Simulation summary

[DFT-HSE06] Ba2BiInS5 in Cmc21: calculated minimum direct band gap = 2.81 eV, calculated density = 5.06 g/cc, energy relative to competing phases = -13 meV/atom; vs measured: density 5.118 g/cm³ (single crystal, 293 K, X-ray density, single-crystal X-ray diffraction)
[r2SCAN+rVV10] Zn2Sn2As3P in C2, (10-1) surface: surface energy = 0.9 J/m^2
[DFT-r2SCAN] WFeB in Pnma, (101) surface: workfunction = 4.5 eV
[HSE06, on the structure from r2SCAN+U, of the electrons alone, at long wavelengths] Mg4VO5 in I4/m: birefringence δ = 0.031, n = 1.829
[DFT-HSE06] Ag2HgSiSeS3 in Pmn21: calculated band-gap energy = 1.4 eV
[Boltzmann equation in r2SCAN+rVV10] Ge2Te3 in P-31m (remark: without scattering by electrons): ratio of the largest to the smallest principal lattice thermal conductivity at 300 K in r2SCAN with van der Waals interactions = 2.55, lowest principal lattice thermal conductivity at 300 K from the phonon Boltzmann equation with r2SCAN force constants = 0.93 W/mK, average κL at 300 K (BTE, r2SCAN) = 1.89 W/mK
[DFT-r2SCAN] Sr2Ca2Bi2O in I4/mmm: magnetization M = 0.0 μB/atom
[DFT-r2SCAN] Ti3N in R-3c, (01-12) surface: workfunction = 3.9 eV
[isotropic Eliashberg theory in r2SCAN] KRhAs in P4/nmm: superconducting Tc within the isotropic approximation to Eliashberg theory = 0.0 K
[r2SCAN+rVV10] K2NaAlAs2 in Ibam: magnetization M = 0.0 μB/atom
[DFT-HSE06] LaBO3 in Pnma: calculated minimum direct band gap = 6.72 eV
[Boltzmann equation in r2SCAN] TlY3O6 in R-3: proportion of κL due to wave-like phonon tunnelling at 300 K (Boltzmann equation, r2SCAN) = 7.05 %, highest-to-lowest directional ratio of lattice thermal conductivity κl at 300 K obtained by solving the BTE with r2SCAN force constants = 1.09, lowest principal lattice thermal conductivity at 300 K from the phonon Boltzmann equation with r2SCAN force constants = 6.65 W/mK, mean ratio of phonon line width to phonon frequency at 300 K (DFT-BTE, r2SCAN) = 1.87 %, average κL at 300 K (BTE, r2SCAN) = 7.06 W/mK, average lattice thermal conductivity at 300 K for a grain size of 20 nm (r2SCAN) = 2.53 W/mK
[r2SCAN+rVV10] Pd3Ge4 in R-3m: rigidity modulus = 31 GPa, Young's modulus E = 86 GPa
[r2SCAN+rVV10] CdBeS2 in Pna21: rigidity modulus = 34 GPa, Young's modulus E = 89 GPa
[DFT-r2SCAN] Na2PO3 in C2/m, (110) surface: ionization potential (IP) = 5.2 eV
[r2SCAN, for the best-conducting or the mean polarisation] MnGe2Te4 in R-3m (remark: above a zero of ε1 at 0.60 eV that is too damped to count): lowest plasmon energy (best-conducting or mean polarization) = 16.81 eV
[HSEsol] CaPo in Fm-3m: calculated band-gap energy = 2.0 eV
[DD-r2SCANH with spin-orbit coupling] Bi7Ta3O18 in C2/m: calculated band-gap energy = 3.7 eV
[r2SCAN+rVV10] Ca3PbSe4 in Pm-3m: formation energy from the elements = -1.9 eV atom⁻¹
[Boltzmann equation in the hybrid HSE06] Ruddlesden–Popper NaLaTiO4: HSE06-BTE average phonon linewidth normalized by frequency at 300 K = 11.07 %
[DFT-r2SCAN] BeHgGe2As4 in I-4, (100) surface: ionization potential (IP) = 5.0 eV
[Meep, on r2SCAN+rVV10] CuIn3As2Se2 in P-4m2: wire-grid PER at 365 nm = 20.1 dB, pass-axis transmittance of the wire grid at 365 nm = 70 %
[DFT-r2SCAN] ZnAlSbTe in Pmn21, (010) surface: surface energy = 0.3 J/m^2
[DFT-r2SCAN] Ba2FeReO6 in Fm-3m: magnetization M = 0.3 μB/atom; vs measured: saturation moment per atom 0.3 μB (ordered double perovskite, high-field magnetization)